First-principles data

CaAs₄ [P2₁/c, no. 14] was studied in vdW-DF3-opt1, where its directional harmonic mean hole mass ⟨1/mh*⟩⁻¹ equals 0.587 m_e. Within r²SCAN-L, SnGeO₃ [R3̄, no. 148] is found to have a directional harmonic mean hole mass ⟨1/mh*⟩⁻¹ of 0.533 m_e. CaMg₅As₄ [P3̄m1, no. 164] (+1% biaxial strain in the (0001) plane) was studied in DFT (r2SCAN), where its directional harmonic mean hole mass ⟨1/mh*⟩⁻¹ equals 0.262 m_e, its strain energy equals 1.852 meV atom⁻¹ and its mean biaxial stress (tension positive) equals 1.341 GPa. Within AK13, β-tin selenide (-3% biaxial strain in the (001) plane) is found to have a directional harmonic mean hole mass ⟨1/mh*⟩⁻¹ of 0.145 m_e. As measured, unstrained SnSe (orthorhombic Pnma (layered, black-phosphorus-like)) has a hole mass of 0.2 m_e (Shubnikov-de Haas oscillations). Gd₂CN₂O₂ [P3̄m1, no. 164] (-0.75% biaxial strain in the (0001) plane) was studied in hybrid DFT (HSE06) (remark: doubtful), where its directional harmonic mean hole mass ⟨1/mh*⟩⁻¹ equals 2.762 m_e. Within r²SCAN+rVV10, ordered Sr₂Zn₀.₅Cd₀.₅Sn₂OS₆ [P4̄, no. 81] (remark: doubtful) is found to have a directional harmonic mean hole mass ⟨1/mh*⟩⁻¹ of 1.587 m_e. Within DFT (LDA), C₁₄H₁₂N₂S₄ [P1̄, no. 2] (at 2 GPa) is found to have a directional harmonic mean hole mass ⟨1/mh*⟩⁻¹ of 3.280 m_e. Zr₃GeO₈ [I4̄2m, no. 121] (at 3 GPa) was studied in DFT-PBEsol, where its directional harmonic mean hole mass ⟨1/mh*⟩⁻¹ equals 1.856 m_e. Within GLLB-SC, Ag₂ZnF₄ [I4/mmm, no. 139] is found to have a directional harmonic mean hole mass ⟨1/mh*⟩⁻¹ of 2.359 m_e. C₁₇H₁₀N₅O₈Se₄ [P1̄, no. 2] (on the lattice of C17H10N5O8S4) was studied in r²SCAN+D3(BJ), where its directional harmonic mean hole mass ⟨1/mh*⟩⁻¹ equals 1.903 m_e. Sn5Ge3O8 [P4mm] (+2.4% biaxial strain in the (001) plane) was studied in rev-vdW-DF2, where its directional harmonic mean hole mass ⟨1/mh*⟩⁻¹ equals 2.659 m_e, its strain energy equals 9.654 meV atom⁻¹ and its mean biaxial stress (tension positive) equals 3.933 GPa. Within DFT-PBEsol, InF3 [R-3c] is found to have a directional harmonic mean hole mass ⟨1/mh*⟩⁻¹ of 2.797 m_e. CdAg2C2O6 [P-3] was studied in r²SCAN+rVV10 (remark: doubtful), where its directional harmonic mean hole mass ⟨1/mh*⟩⁻¹ equals 1.932 m_e. Li₄HF₃ [Pm3̄m, no. 221] (-1.5% uniaxial strain along [111]) was studied in DFT-PBEsol, where its directional harmonic mean hole mass ⟨1/mh*⟩⁻¹ equals 1.930 m_e, its strain energy equals 0.759 meV atom⁻¹ and its uniaxial stress (tension positive) equals -1.987 GPa. SiN₂ [Pa3̄, no. 205] was studied in DFT (LDA) (remark: doubtful), where its directional harmonic mean hole mass ⟨1/mh*⟩⁻¹ equals 0.716 m_e. Within r²SCAN+D3(BJ), iodine pentafluoride (IF₅) [Cmc2₁, no. 36] (remark: doubtful: two programs disagree under rev-vdW-DF2) is found to have a directional harmonic mean hole mass ⟨1/mh*⟩⁻¹ of 1.667 m_e. Within vdW-DF3-opt1, ordered OsAl₁.₅Ga₀.₅ [C2, no. 5] is found to have a directional harmonic mean hole mass ⟨1/mh*⟩⁻¹ of 0.184 m_e. Within DFT-PBEsol, Ti₃Si₄C₇ [R3m, no. 160] (+2.4% biaxial strain in the (0001) plane, other dimensions held) is found to have a directional harmonic mean hole mass ⟨1/mh*⟩⁻¹ of 0.756 m_e, a strain energy of 18.42 meV atom⁻¹ and a mean biaxial stress (tension positive) of 10.35 GPa. Within HSEsol, LiLa₂FeO₆ [R3̄, no. 148] (-3% biaxial strain in the (11-20) plane) (remark: not the ground state; doubtful) is found to have a directional harmonic mean hole mass ⟨1/mh*⟩⁻¹ of 1.231 m_e. B₆NP₅ [Pmm2, no. 25] (+1.5% biaxial strain in the (001) plane) was studied in GFN1-xTB (tight binding), where its directional harmonic mean hole mass ⟨1/mh*⟩⁻¹ equals 0.285 m_e, its strain energy equals 5.595 meV atom⁻¹ and its mean biaxial stress (tension positive) equals 5.379 GPa. Within DFT (r2SCAN), BiInS3 [Cmc21] is found to have a directional harmonic mean hole mass ⟨1/mh*⟩⁻¹ of 0.754 m_e. Within BEEF-vdW, carbon monoxide (CO) [Pnma, no. 62] (at 0.5 GPa) (remark: doubtful) is found to have a directional harmonic mean hole mass ⟨1/mh*⟩⁻¹ of 5.711 m_e. C18H12N4 [P-1] (at 1.5 GPa) was studied in r²SCAN+D3(BJ) (remark: doubtful), where its directional harmonic mean hole mass ⟨1/mh*⟩⁻¹ equals 0.580 m_e. Within DFT-PBEsol, PbZn4SSe4 [I-4m2] is found to have a directional harmonic mean hole mass ⟨1/mh*⟩⁻¹ of 0.735 m_e.